{"compound": "Ga2Cu3Y", "space_group": "Cmmm", "system": "on the lattice of YCu3Al2", "method": "r²SCAN", "bulk resistivity at room temperature [micro-ohm cm]": 12.4}
{"compound": "PtAuRuTi", "space_group": "Pmmm", "method": "r²SCAN", "remark": "doubtful", "bulk resistivity at room temperature [micro-ohm cm]": 26.5}
{"compound": "Al3MoSc2", "space_group": "R-3m", "method": "GGA-PBEsol", "bulk resistivity at room temperature [micro-ohm cm]": 43.1}
{"compound": "IrAl2", "space_group": "Fm-3m", "method": "r²SCAN", "bulk resistivity at room temperature [micro-ohm cm]": 9.1}
{"compound": "AlPtRh2", "space_group": "P4/mmm", "method": "r²SCAN", "bulk resistivity at room temperature [micro-ohm cm]": 12.6}
{"compound": "SnInTi4C2", "space_group": "P-6m2", "system": "on the lattice of Ti4InAlC2", "method": "r²SCAN", "bulk resistivity at room temperature [micro-ohm cm]": 16.9}
{"compound": "Ag5W", "space_group": "R32", "method": "r²SCAN", "bulk resistivity at room temperature [micro-ohm cm]": 95.1}
{"compound": "NbAs", "space_group": "P-6m2", "measured": "NbAs (I41md): resistivity = 281 μΩ cm (polycrystal, 300 K, four-probe)", "method": "r²SCAN", "remark": "doubtful", "bulk resistivity at room temperature [micro-ohm cm]": 25.4}
{"compound": "Hf2MgC", "space_group": "R3m", "method": "GGA-PBEsol", "bulk resistivity at room temperature [micro-ohm cm]": 27.1}
{"compound": "AlAu2Mg", "space_group": "Cm", "method": "GGA-PBEsol", "bulk resistivity at room temperature [micro-ohm cm]": 9.8}
{"compound": "Al2CuRh2", "space_group": "P3m1", "method": "r²SCAN", "bulk resistivity at room temperature [micro-ohm cm]": 23.2}
{"compound": "NbVN2", "space_group": "P3m1", "method": "r²SCAN", "bulk resistivity at room temperature [micro-ohm cm]": 86.8}
{"compound": "TiWSiN", "space_group": "Pmm2", "method": "r²SCAN", "bulk resistivity at room temperature [micro-ohm cm]": 33.5}
{"compound": "Al4ZnAu", "space_group": "I41/amd", "method": "GGA-PBEsol", "bulk resistivity at room temperature [micro-ohm cm]": 7.7}
{"compound": "NbWAl", "space_group": "Imma", "method": "GGA-PBEsol", "bulk resistivity at room temperature [micro-ohm cm]": 44.6}
{"compound": "Mo3As", "space_group": "Pm-3n", "method": "r²SCAN", "bulk resistivity at room temperature [micro-ohm cm]": 22.7}
{"compound": "VMo5Ge2", "space_group": "P-4m2", "method": "GGA-PBEsol", "bulk resistivity at room temperature [micro-ohm cm]": 20.4}
{"compound": "Zn2PdY3", "space_group": "P-3m1", "method": "r²SCAN", "bulk resistivity at room temperature [micro-ohm cm]": 35.1}
{"compound": "Ti2SbP", "space_group": "P63/mmc", "method": "r²SCAN", "bulk resistivity at room temperature [micro-ohm cm]": 31.5}
{"compound": "Sn5Mg", "space_group": "R32", "method": "GGA-PBEsol", "bulk resistivity at room temperature [micro-ohm cm]": 27.4}
{"compound": "CuCa2SrBa", "space_group": "P4/mmm", "method": "GGA-PBEsol", "bulk resistivity at room temperature [micro-ohm cm]": 49.1}
{"compound": "BaZnGaSn2", "space_group": "I-4m2", "method": "r²SCAN", "bulk resistivity at room temperature [micro-ohm cm]": 29.7}
{"compound": "Al2Cu", "space_group": "C2/m", "measured": "Al2Cu (body-centered tetragonal, I4/mcm): resistivity = 8 μΩ cm", "method": "r²SCAN", "bulk resistivity at room temperature [micro-ohm cm]": 5.8}
{"compound": "TiAg2In", "space_group": "Fm-3m", "method": "r²SCAN", "bulk resistivity at room temperature [micro-ohm cm]": 27.8}